DFT results

Crystal	Space group	Case	measured	Method	Remark	Result
Na₃H₂F	Immm, No. 71	-	-	HSE06	-	volume 13.3 Å³/atom
GaIr₂TiLa	I4̄m2, No. 119	-	-	HSE06	-	density of states within about 0.2 eV of the Fermi level 0.501 states/eV per atom
CuNa₂As	Cmcm, No. 63	+2% axial strain along [001] at fixed cross-section	-	HSE06	-	computed band gap 1.26 eV
AgRhMg₄	P4/mmm, No. 123	pressurized to 4.5 GPa	-	PBEsol	without LO-TO splitting	top optical phonon 360 cm-1
AlGaZn	F4̄3m, No. 216	-	-	r2SCAN	without LO-TO splitting	top optical phonon 232 cm-1
Pb3Ge5	Amm2	-	-	HSE06	-	density of states within about 0.2 eV of the Fermi level 0.120 states/eV per atom; shear modulus (Hill average) 26.31 GPa; Young's modulus (Hill average) 66.44 GPa; Poisson's ratio (Hill average) 0.263; longitudinal speed of sound in a polycrystal 3.430 km/s; transverse speed of sound in a polycrystal 1.946 km/s
ordered CaHg₀.₅Zn₀.₅S₂	R3m, No. 160	-	-	evGW0@r2SCAN	-	computed smallest direct gap 2.183 eV
NiPdCaP₂	I4̄m2, No. 119	+3.6% axial strain along [001] at fixed cross-section	-	HSE06	without LO-TO splitting	top optical phonon 367 cm-1
ordered PbSe₀.₂₅S₀.₅Te₀.₂₅	Pmmm, No. 47	-	-	SCAN	-	computed band gap 0.33 eV
Rh₄Cr	I4/mmm, No. 139	-	-	HSE06	without LO-TO splitting	top optical phonon 280 cm-1
Sn₂CdPb₂S₅	R3̄m, No. 166	-	-	vdW-DF3-opt1	-	computed smallest direct gap 0.274 eV
K2CaHfS4	P2/m	-	-	QSGW	-	computed band gap 3.28 eV
AgLa₂Sr	P4mm, No. 99	-	-	SG4	-	energy of formation -0.05 eV/atom
Al₄BAs₅	R3m, No. 160	-	-	HSE06	-	computed band gap 1.04 eV
Ag₃RbTe₂	P3̄m1, No. 164	(0001) plane strained biaxially by -0.8%	-	rMS-RPBEl	-	computed smallest direct gap 2.319 eV
CsMgAgTe2	Cmme	-	-	HSEsol	-	computed smallest direct gap 3.120 eV
ordered Cs₀.₅Rb₀.₅CdP	P3̄m1, No. 164	-	-	r2SCAN	-	hole mass (harmonic mean over directions) 0.133 m_e
HfSnGe₂	P3m1, No. 156	-	-	r2SCAN	-	energy of formation 0.18 eV/atom
MgCl2	P42/mnm	-	MgCl2 (R-3m): band gap 7.5 eV (estimated from Cl K X-ray emission and absorption spectra)	HSE06	-	computed smallest direct gap 6.084 eV
AuRb₂Br	R3̄m, No. 166	at the lattice parameters of Rb₂AuCl	-	revM11	-	computed band gap 7.20 eV
Sn₃PdSr	I4mm, No. 107	-	-	PBEsol	-	energy of formation -0.63 eV/atom
SnAu₄In₃	Im3̄m, No. 229	at the lattice parameters of Mg₃Au₄Sn	-	PBEsol	-	density of states within about 0.2 eV of the Fermi level 0.380 states/eV per atom
In₂CoSc₃	P4/mmm, No. 123	(110) plane strained biaxially by -1.2%	-	PBEsol	doubtful	density of states within about 0.2 eV of the Fermi level 0.515 states/eV per atom
Bi₂Ba₂O₂Te₃	C2/m, No. 12	at the lattice parameters of Ba₂Bi₂O₂Se₃	-	DD-r2SCANH	-	computed band gap 1.76 eV
Pd₃W	I4/mmm, No. 139	pressurized to 5 GPa	-	EAM (force field)	without LO-TO splitting	top optical phonon 207 cm-1
LuYRu2Si2	P4mm	-	-	PET-OMat-S (machine-learned potential)	without LO-TO splitting	top optical phonon 343 cm-1
Zn₄Cd₂S₃Se₃	P3m1, No. 156	-	-	PBEsol	-	bulk modulus 64 GPa
GeHgSe₂	R3m, No. 160	at the lattice parameters of SnHgSe₂	-	LDA	without LO-TO splitting	top optical phonon 213 cm-1
SnPb₅S₄Se₂	P3̄m1, No. 164	-	-	mTASK	doubtful	hole mass (harmonic mean over directions) 0.158 m_e
Bi₂CdEu₂	Cmc2₁, No. 36	-	-	PET-OMat-S (machine-learned potential)	-	volume 34.1 Å³/atom
NaMg2AlS4	I-42m	-	-	PBEsol	-	static permittivity 6.9
IrRuBaGe₂	I4̄m2, No. 119	-	-	SevenNet-0 (machine-learned potential)	-	bulk modulus 60 GPa